First-principles data

Ga3As2Sb (I-4m2) was studied in PBEsol+D3, where its mean atomic volume equals 24 Å^3/atom.

PtCu (P4/mmm) was studied in DFT-PBEsol, where its mean atomic volume equals 13 Å^3/atom.

Within DFT (LDA), Ti2CO2 (I-4m2) is found to have a mean atomic volume of 12 Å^3/atom.

Within DFT-r2SCAN, monoclinic HfZr2Ti3N6 (C2/m, monoclinic) (-1% biaxial strain in the (001) plane) is found to have a mean atomic volume of 11 Å^3/atom.

rhombohedral Pb4S3Se (R-3m, rhombohedral) (-1.6% uniaxial strain along [0001]) was studied in DFT (LDA), where its mean atomic volume equals 25 Å^3/atom.

tetragonal NaAgCl2 (P4/mmm, tetragonal) was studied in DFT-PBEsol, where its mean atomic volume equals 21 Å^3/atom.

rock-salt CdTe (Fm-3m) (-2.25% uniaxial strain along [110]) was studied in DFT-r2SCAN, where its mean atomic volume equals 28 Å^3/atom. As measured, unstrained CdTe (F-43m) has a volume of 34.01 Å³/atom (diffraction).

PbFe2SnO6 (Fm-3m) was studied in PET-OMat-S (machine-learned potential), where its mean atomic volume equals 12 Å^3/atom.

Within MACE-MPA-0 (machine-learned potential), tetragonal NaLuO2 (I41/amd, tetragonal) is found to have a mean atomic volume of 13 Å^3/atom.

CoNi3Si8 (Cmmm) was studied in CHGNet 0.3.0 (machine-learned potential), where its mean atomic volume equals 13 Å^3/atom.

Within DFT-r2SCAN, GaAs is found to have a mean atomic volume of 23 Å^3/atom. In experiments on GaAs (F-43m), the volume is 22.59 Å³/atom (diffraction).

monoclinic GeBiSbTe4 (C2/m, monoclinic) (+2% biaxial strain in the (001) plane) was studied in PET-OMat-S (machine-learned potential), where its mean atomic volume equals 32 Å^3/atom.

rhombohedral BaPtZnGa (R3m, rhombohedral) was studied in PET-OMAD-S (machine-learned potential), where its mean atomic volume equals 24 Å^3/atom.

rhombohedral NaSbSe2 (R-3m, rhombohedral) was studied in DFT (LDA), where its mean atomic volume equals 25 Å^3/atom.

rhombohedral CdZn4S4Se (R3m, rhombohedral) (-1.2% uniaxial strain along [11-20]) was studied in Stillinger-Weber (force field), where its mean atomic volume equals 21 Å^3/atom.

monoclinic TaVS5 (P2/m, monoclinic) (at 2 GPa) was studied in DFT-PBEsol, where its mean atomic volume equals 19 Å^3/atom.

Within PET-OMat-S (machine-learned potential), Ni2MnIn (Fm-3m) is found to have a mean atomic volume of 14 Å^3/atom. Experimentally, it has a volume of 14.01 Å³/atom (diffraction).

Within DFT-r2SCAN, tetragonal Sc2TaVO8 (I-4, tetragonal) (-1% biaxial strain in the (001) plane) is found to have a mean atomic volume of 11 Å^3/atom.

YAlO3 (R32) was studied in DFT-PBEsol, where its mean atomic volume equals 11 Å^3/atom. In experiments on YAlO3 (P63/mmc), the volume is 12.34 Å³/atom (diffraction).

cubic Li3Ga (Fm-3m, cubic) was studied in DFT (LDA) (remark: doubtful), where its mean atomic volume equals 15 Å^3/atom.

rhombohedral Rh3Pb2Se2 (R-3m, rhombohedral) was studied in AM05, where its mean atomic volume equals 19 Å^3/atom.

monoclinic ZrPtS4 (C2/m, monoclinic) was studied in PET-OMAD-S+D3(BJ) (machine-learned potential), where its mean atomic volume equals 19 Å^3/atom.

monoclinic ZrO2 (P21/c, monoclinic) was studied in DFT-r2SCAN, where its mean atomic volume equals 12 Å^3/atom. When it is measured, the volume is 11.70 Å³/atom (diffraction).

trigonal Be2TaScSi2 (P-3m1, trigonal) (at 4 GPa) was studied in AM05, where its mean atomic volume equals 13 Å^3/atom.